| Crystal | Symmetry | Case | Functional | Volume [A^3/atom] | measured |
|---|---|---|---|---|---|
| Zr2N2O | P1, no. 1 | uniaxially strained by -1.5% along [001] | CHGNet 0.3.0 (machine-learned potential) | 13.1 | - |
| GaAl2P3 | P3m1, no. 156 | under biaxial strain of -2.4% in the (0001) plane | r²SCAN | 19.7 | - |
| TaNbC2 | P-6 | - | PET-OMAD-S (machine-learned potential) | 12.0 | - |
| NiAs-type platinum monobismuthide | - | - | PBEsol | 22.6 | volume = 22.13 Å³/atom (diffraction) |
| ordered In0.75Ga0.25Sb | P-43m, no. 215 | - | LDA | 32.2 | - |
| In4BP5 | Cm, no. 8 | under biaxial strain of +2% in the (001) plane | r²SCAN | 22.9 | - |
| BaFe2HfO6 | R32, no. 155 | - | r²SCAN | 12.1 | - |
| Ti2GaS4 | Fd-3m, no. 227 | at 9 GPa | GFN1-xTB (tight binding) | 16.1 | - |
| RuNiAl3 | I4mm, no. 107 | under biaxial strain of -2% in the (110) plane | PBE | 13.0 | - |
| W3MoGeSi7 | Cm, no. 8 | under biaxial strain of +1.2% in the (001) plane | r²SCAN | 13.9 | - |
| Y3LuO6 | R3 | +1.2% biaxial strain in the (0001) plane | MACE-MPA-0 (machine-learned potential) | 14.8 | - |
| ordered Ge0.5Si0.5O2 | C2221, no. 20 | under biaxial strain of +0.5% in the (010) plane | LDA | 13.3 | - |
| BaPb2As2O8 | P1, no. 1 | under biaxial strain of -2% in the (010) plane | PBE | 16.2 | - |
| TiHfCN | P4/mmm, no. 123 | under biaxial strain of -0.8% in the (100) plane | SevenNet-l3i5 (machine-learned potential) | 11.1 | - |
| ordered Hf0.5Ti0.5O2 | I-4m2, no. 119 | at 2.5 GPa | PBEsol | 12.4 | - |
| InGa5As3P3 | P3m1 | - | PET-OMat-S+D3(BJ) (machine-learned potential) | 22.4 | - |
| Ba2HfO4 | I4/mmm | - | optB88-vdW | 16.9 | - |
| HfTaWC | P-6m2, no. 187 | - | r²SCAN | 15.2 | - |
| CsCl-type cesium iodide | Pm-3m, no. 221 | at 8 GPa | SCAN | 36.2 | CsI (Pm-3m) at ambient pressure: volume = 47.62 Å³/atom (diffraction) |
| luzonite-type Ga0.75In0.25As | - | - | PBE+D3 | 24.8 | - |
| Sn2SeTe | C2/m | - | PBEsol | 28.6 | - |
| Nb4ZrN5 | Immm, no. 71 | - | PBE | 11.0 | - |
| Mg5ZnO6 | C2/m, no. 12 | under biaxial strain of -1% in the (001) plane | PBE | 9.5 | - |
| NaLiTe2 | P63/mmc | - | MACE-MPA-0 (machine-learned potential) | 28.5 | - |